DFT results

rock-salt CdS; PET-MAD-S 1.6 (machine-learned potential); energy difference ΔE with respect to the zincblende phase 72.64 meV/atom
hexagonal RuAl in P-6m2, at the lattice parameters of RuCu; PBEsol; min. optical phonon freq. at Γ (imag. as negative) 185.4 cm⁻¹; ab-plane electron-phonon resistivity at room temperature 14.30 μΩ-cm; phonon-limited resistivity along the c axis at room temperature 4.664 μΩ-cm; λep 0.479; electron mean free path at room temperature 6.691 nm [experiment: unstrained RuAl (Pm-3m): resistivity = 14.3 μΩ cm (polycrystal, 300 K, van der Pauw)]
cassiterite (SnO2), (001)-plane biaxial strain: -1.5%, cell clamped out of plane; PBEsol; effective mass of electrons 0.19 m_e [experiment: unstrained SnO2 (P42/mnm): electron mass = 0.3 m_e (density-of-states)]
W3Ta2 in R-3m; optB86b-vdW; mean atomic volume 16.6 Å^3/atom
AlB2-type TaB2 in P6/mmm, (11-20)-plane biaxial strain: -3%, cell clamped out of plane; PBE; density of states N(E) averaged over approximately EF ± 0.2 eV 0.311 states/eV per atom; Fermi-surface average of vF 9.161 10⁵ m/s; strain-induced change in total energy 40.02 meV/atom; ⟨σ∥⟩ (tension positive) -25.35 GPa
B1 SrS, -1.2% [111] uniaxial strain; optB88-vdW; harmonic mean of the directional hole effective masses 0.584 m_e; strain-induced change in total energy 0.862 meV/atom; uniaxial tensile stress (negative in compression) -0.821 GPa
tetragonal W2PtAl5 in P4/mmm; PBEsol; theoretical energy band gap 0.00 eV
tetragonal CdF2 in P42/mnm; PBEsol; bulk modulus B0 85 GPa [experiment: CdF2 (fluorite, Fm-3m): bulk modulus = 100.56 GPa (295 K, isothermal, ultrasonic pulse)]
famatinite-type InGa3P4 in I-42m; HSE06@PBE; theoretical Eg^dir 2.201 eV
ScAlN2 in R-3m; r2SCAN+rVV10; effective mass of electrons 0.38 m_e
rhombohedral RbLaO2 in R-3m, at the lattice parameters of KLaO2; LAK; theoretical energy band gap 3.78 eV
MgAl2O4 spinel; TPSS; effective mass of electrons 0.37 m_e
rock-salt ZnO in Fm-3m; PBE; Hill-averaged shear modulus GH 61.33 GPa; modulus of elasticity (Hill average) 163.9 GPa; elastic modulus C11 219.6 GPa; elastic modulus C12 140.6 GPa; elastic modulus C44 82.35 GPa; highest Gamma-point phonon wavenumber of the calculated cell 434.5 cm⁻¹ [experiment: ZnO (hexagonal, P63mc): Young's modulus = 122 GPa (293 K, polycrystal average from single-crystal data); ZnO (zincite, P63mc): shear modulus = 44.2 GPa (polycrystal, 298 K, 99% dense, ultrasonic interferometry)]
Si; r2SCAN; density 2.318 g/cm3; nearest-neighbor distance averaged over all atoms 2.356 Å; lattice parameter a 5.440 Å; smallest separation between any silicon atom and another atom 2.356 Å [experiment: density = 2.33 g/cm³ (bulk), a = 5.431 Å (crystalline)]
tetragonal HfTiO4 in I41/amd; PBEsol; mean atomic volume 12.1 Å^3/atom
hcp Al; PBEsol; mean atomic volume 16.3 Å^3/atom [experiment: Al (Fm-3m): volume = 16.60 Å³/atom (diffraction)]
V2AlC MAX phase in P63/mmc, at 12 GPa; r2SCAN; ab-plane electron-phonon resistivity at room temperature 10.28 μΩ-cm; phonon-limited resistivity along the c axis at room temperature 55.52 μΩ-cm; λep 0.286; electron mean free path at room temperature 8.640 nm [experiment: V2AlC (211 MAX phase, P63/mmc) at ambient pressure: resistivity = 25 μΩ cm (300 K); V2AlC (P63/mmc) at ambient pressure: resistivity = 26 μΩ cm (295 K)]
trigonal InAlPAs in P3m1, (0001)-plane biaxial strain: +0.75%; PBE+D3(BJ); mean atomic volume 24.6 Å^3/atom
PtCu2Al in P-3m1; PBEsol; elastic modulus C13 111.3 GPa; elastic modulus C33 308.4 GPa; elastic modulus C44 61.45 GPa; direction-averaged Drude plasma frequency 6.473 eV; ωp (basal plane) 7.294 eV; unscreened plasma frequency along c 4.394 eV
trigonal GaAlN2 in P3m1, (0001)-plane biaxial strain: +2.4%, cell clamped out of plane; PBEsol; effective mass of electrons 0.21 m_e
double perovskite Ba2MgWO6 in Fm-3m; r2SCAN (remark: doubtful); harmonic mean of the directional hole effective masses 1.693 m_e
hcp Zn, (11-20)-plane biaxial strain: +4.5%; PET-MAD-S 1.6 (machine-learned potential) (remark: doubtful: it relaxed to a cell whose proportions differ from the given one's by over 8%); mean atomic volume 16.3 Å^3/atom [experiment: unstrained Zn (P63/mmc): volume = 15.21 Å³/atom (diffraction)]
tetragonal GaAlP2 in P-4m2; PBEsol on HSE06 bands + SOC; isotropically averaged electron mobility μe at room temperature 232.0 cm2/V·s; mobility of electrons within the basal plane at room temperature 183.1 cm2/V·s; mobility of electrons parallel to the c axis at room temperature 329.8 cm2/V·s; hole mobility at room temperature averaged over x, y and z 133.6 cm2/V·s; mobility of holes parallel to the basal plane at room temperature 135.7 cm2/V·s; μh along c at room temperature 129.4 cm2/V·s
wurtzite ZnS in P63mc, (0001)-plane biaxial strain: -3%; PBEsol; elastic modulus C13 58.15 GPa; elastic modulus C33 174.7 GPa; elastic modulus C44 26.85 GPa; strain-induced change in total energy 19.49 meV/atom; ⟨σ∥⟩ (tension positive) -5.121 GPa; Poisson's ratio (Voigt–Reuss–Hill average) 0.338 [experiment: unstrained ZnS (P63mc): C13 = 50.9 GPa, C33 = 140.8 GPa, C44 = 28.6 GPa, Poisson's ratio = 0.31 (single crystal)]